DFT results

Compound & Symmetry & Case & Theory & Remark & Result & measured \\
\hline
TaTiSiGe & Pmmm & - & WC & - & mean density of states in a window of roughly ±0.2 eV centred on E_F 0.479 states/eV per atom & - \\
fcc Sn & - & uniaxial [111] strain of -1.2% & DFT (PBEsol) & - & mean density of states in a window of roughly ±0.2 eV centred on E_F 0.529 states/eV per atom; average Fermi velocity 14.98 10⁵ m/s & - \\
cubic perovskite MoBaO3 & Pm-3m & - & DFT (PBEsol) & - & mean density of states in a window of roughly ±0.2 eV centred on E_F 0.368 states/eV per atom; Hill-averaged shear modulus G_H 101.5 GPa; Young's modulus (Voigt–Reuss–Hill average) 260.0 GPa; c11 364.3 GPa; c12 114.4 GPa; c44 88.30 GPa & shear modulus 94 GPa (cubic perovskite) \\
Zr2NbN3 & P-3m1 & - & DFT (PBEsol) & - & mean density of states in a window of roughly ±0.2 eV centred on E_F 0.355 states/eV per atom & - \\
HfCu & Pm-3m & - & DFT (PBE) & - & mean density of states in a window of roughly ±0.2 eV centred on E_F 1.447 states/eV per atom; average Fermi velocity 2.628 10⁵ m/s & - \\
Heusler MnPd2Sb & Fm-3m & - & PW91 & - & mean density of states in a window of roughly ±0.2 eV centred on E_F 0.380 states/eV per atom; average Fermi velocity 6.005 10⁵ m/s; spin polarization near E_F -12.62 %; largest on-site spin moment 4.078 Bohr magnetons & ordered moment 4.4 μB (for Mn, magnetic and neutron diffraction study) \\
MoZrN2 & P-3m1 & - & DFT (PBEsol) & doubtful & mean density of states in a window of roughly ±0.2 eV centred on E_F 0.323 states/eV per atom & - \\
CuCd2MgO4 & Amm2 & - & DFT (PBE) & doubtful & mean density of states in a window of roughly ±0.2 eV centred on E_F 0.118 states/eV per atom; spin polarization near E_F -73.43 % & - \\
Sn2Ag2Ni3Cu & Pmm2 & - & DFT (PBE) & - & mean density of states in a window of roughly ±0.2 eV centred on E_F 0.540 states/eV per atom & - \\
Sr2CuWO6 & Fm-3m & - & WC & doubtful: the run may have ended in a false, metastable or unconverged electronic or spin state & mean density of states in a window of roughly ±0.2 eV centred on E_F 0.375 states/eV per atom; largest on-site spin moment 0.000 Bohr magnetons & Sr2CuWO6 (I4/m): ordered moment 0.57 μB (for Cu, 3 K, high-flux neutron powder diffraction) \\
TaNbV & Imma & -0.75% biaxial strain in the (001) plane & DFT (PBE) & doubtful: the average over energy may be far from the value at the Fermi level itself, and can even change the other way & mean density of states in a window of roughly ±0.2 eV centred on E_F 0.989 states/eV per atom & - \\
fluorite-type Sn2Pt & Fm-3m & -2.4% (001) biaxial strain & DFT (PBEsol) & - & mean density of states in a window of roughly ±0.2 eV centred on E_F 0.335 states/eV per atom; average Fermi velocity 8.822 10⁵ m/s; strain energy 11.17 meV per atom; mean in-plane stress σ_∥ (positive = tensile) -3.610 GPa & - \\